According to HSE03, monoclinic Ag1 As1 Cl6 Cs1 (C2) (uniaxial strain ε = +1% along [001]) has a mean atomic volume of 34.9 Å³ per atom.
At the PET-OMat-S (machine-learned potential) level, GeSi5 (I-4m2) (-3% uniaxial strain along [110]) shows a mean atomic volume of 20.6 Å³ per atom.
At the GGA-PBEsol level, orthorhombic titanium ditelluride (TiTe₂) (Pbcn) shows a mean atomic volume of 26.0 Å³ per atom. In experiments on TiTe2 (P-3m1), the volume is 26.76 Å³/atom (diffraction).
According to HSE, AcLuO3 (Cm) (remark: doubtful: the cell's symmetry or starting geometry may have kept it from a lower structure) has a mean atomic volume of 15.6 Å³ per atom.
According to GGA-PBEsol, ScAlN2 (I41/amd) (-3% biaxial strain in the (110) plane) has a mean atomic volume of 9.5 Å³ per atom.
At the LDA level, tetragonal Au1 Ba2 Sr1 (P4/mmm) shows a mean atomic volume of 37.8 Å³ per atom.
At the GGA-PBEsol level, KNa2BiO4 (I-42m) shows a mean atomic volume of 17.0 Å³ per atom.
According to r²SCAN+rVV10, tetragonal Ag1 As2 Co1 Pd2 (P4̄m2) has a mean atomic volume of 15.5 Å³ per atom.
At the r²SCAN level, orthorhombic ordered ZrSi₀.₅Ge₀.₅Te₀.₅Se₀.₅ (Pmm2) shows a mean atomic volume of 21.3 Å³ per atom.
At the GGA-PBEsol level, orthorhombic tin disulfide (SnS₂) (Pnnm) shows a mean atomic volume of 24.2 Å³ per atom.
According to GGA-PBEsol, cubic Ag1 Sc1 Y1 Zn1 (F4̄3m) has a mean atomic volume of 20.7 Å³ per atom.
According to GGA-PBEsol, Mg2SeTe (R3m) has a mean atomic volume of 29.6 Å³ per atom.
According to SG4, orthorhombic B1 Pt2 (Pnnm) has a mean atomic volume of 12.8 Å³ per atom.
At the r²SCAN level, rhombohedral ordered Sc₀.₅Ga₀.₅N (R3m) shows a mean atomic volume of 12.9 Å³ per atom.
At the r²SCAN+D3(BJ)-ATM level, LaAuCdGe2 (I-4m2) shows a mean atomic volume of 21.5 Å³ per atom.
According to PBEsol+D4, Cs2Li4PSb (Pmm2) has a mean atomic volume of 26.9 Å³ per atom.